Simulation summary

SrZn(CO3)2 (R-3); r2SCAN + SOC; r2SCAN-calculated gap including spin-orbit effects: 4.72 eV
SrSbO2I (Cmcm); r2SCAN; minimum antimony–oxygen bond distance d_min: 2.11 Å; minimum strontium–oxygen bond distance d_min: 2.55 Å; minimum strontium–iodine bond distance d_min: 3.42 Å
Rb2AuPuO6 (I4/mmm); r2SCAN shifted to the HSE06 gap; static index of refraction (electronic only): 2.51; optical dielectric constant: 6.29; refractive index at 589 nm: 3.32; long-wavelength Δn: 0.691; birefringence (λ = 589 nm): 1.780; direct absorption edge (α = 1 μm⁻¹): 1.87 eV
AlGeP (P3m1); HSE06; calculated lowest direct bandgap: 1.77 eV; bandgap calculated with spin–orbit coupling (SOC): 1.21 eV
ordered BaZr0.75Ti0.25O3 (P4/mmm); r2SCAN; modulus of elasticity in shear: 104 GPa; Young's modulus E: 258 GPa; Poisson's ratio σ: 0.24; density ρ: 6.14 g/cc; bulk modulus under hydrostatic loading: 166 GPa; universal elastic anisotropy (AU): 0.03
ZrNiBC (P4/nmm); r2SCAN; Zr-4d N(EF) per eV per Zr atom: 0.56; Ni-3d N(EF) per eV per Ni atom: 0.77; B-2p N(EF) per eV per B atom: 0.22; C-2p N(EF) per eV per C atom: 0.14
RbHf2Br9 (P2/c); r2SCAN+rVV10; modulus of elasticity in shear: 8.0 GPa; Young's modulus E: 20.0 GPa; Poisson's ratio σ: 0.26; density ρ: 4.97 g/cc; bulk modulus under hydrostatic loading: 13.6 GPa; universal elastic anisotropy (AU): 0.39
Ba2ScGeS5 (Cmc21); r2SCAN+rVV10; 3p-projected electron count per S site in the occupied bands: 5.0; normalized first moment of the occupied S 3p projected density of states about EF: -3.67 eV
Mg5Rh2 (Ibam); r2SCAN; wavelength of the reflectance dip: 420 nm; reflectance at the dip minimum: 52 %
Ce2Pd2In (P4/mbm); r2SCAN; average QTAIM atomic volume of Ce: 21.1 Å^3; average QTAIM atomic volume of Pd: 23.9 Å^3; average QTAIM atomic volume of In: 27.8 Å^3
Sb2TeSe2 (Pnma); r2SCAN+rVV10; mean atomic volume: 31.5 A^3/atom [expt.: Sb2TeSe2 (R3m): volume 28.79 Å³/atom (diffraction)]
Cs2VI5 (Fmm2); r2SCAN+U+rVV10; magnitude of the V quadrupole coupling constant: 12.9 MHz; highest V NQR frequency: 2.63 MHz
RbNa2In3Br6 (C2/m); r2SCAN+rVV10; ΔE(VB1–VB2): 0.24 eV
LiH4IO6·H2O (P-1); r2SCAN+rVV10; modulus of elasticity in shear: 18.3 GPa; Young's modulus E: 47.1 GPa; Poisson's ratio σ: 0.29; density ρ: 3.19 g/cc; bulk modulus under hydrostatic loading: 33.7 GPa; universal elastic anisotropy (AU): 1.4
Sc5Pt2Au (Pbam); r2SCAN; absorption cross section per unit volume of a small sphere in water from 400 to 700 nm: 20 μm²/μm³; absorption cross section per unit volume of a small sphere in water from 700 to 1350 nm: 5.7 μm²/μm³
K2FeS2F (P-3m1); r2SCAN; mean atomic volume: 20.2 A^3/atom
Sc3Co8Al (R3m); r2SCAN; saturation magnetic polarisation Js: 0.77 T; P(EF): -53 %
Y2MnIr3 (P63/mmc); r2SCAN; principal EFG component Vzz at the Y site: 1.32 ×10²¹ V/m²; Y-site field-gradient asymmetry parameter: 0.22; principal EFG component Vzz at the Mn site: -5.29 ×10²¹ V/m²; Mn-site field-gradient asymmetry parameter: 0.03; magnitude of the Mn quadrupole coupling constant: 42.2 MHz; highest Mn NQR frequency: 12.7 MHz
Ra5HO4 (C2/m); r2SCAN; bare conduction-electron plasma energy Ep: 2.53 eV; smallest eigenvalue of the unscreened plasma frequency tensor: 2.29 eV; energy of the lowest-lying plasmon: 1.50 eV; width Δ(ħω) of the transparency band above the plasmon: 2.07 eV; solar-weighted absorptance of an optically thick sample: 72 %; visible light transmittance of a 10 nm film: 96 %
NaMoH2F8 (Cccm); r2SCAN+U; average Na Bader charge: 0.93 e; average Mo Bader charge: 3.02 e; average H Bader charge: 0.76 e; average F Bader charge: -0.68 e
Fe6CoRh5 (Immm); r2SCAN; average Fe Bader charge: 0.61 e; average Co Bader charge: -0.10 e; average Rh Bader charge: -0.71 e
BaMg2AgAu4 (R-3m); r2SCAN; formation energy per atom: -0.51 eV per atom
C8H4KNO2 (P21/c); r2SCAN+rVV10; principal EFG component Vzz at the K site: 1.89 ×10²¹ V/m²; K-site field-gradient asymmetry parameter: 0.54; magnitude of the K quadrupole coupling constant: 2.76 MHz; highest K NQR frequency: 1.45 MHz; principal EFG component Vzz at the N site: -5.21 ×10²¹ V/m²; N-site field-gradient asymmetry parameter: 0.79
BaSrCuAl (R3m); r2SCAN+rVV10; elastic tensor component C11: 24.8 GPa; elastic tensor component C12: 16.1 GPa; elastic tensor component C13: 7.7 GPa; elastic tensor component C33: 26.6 GPa; elastic tensor component C44: 3.7 GPa; elastic tensor component C14: 2.2 GPa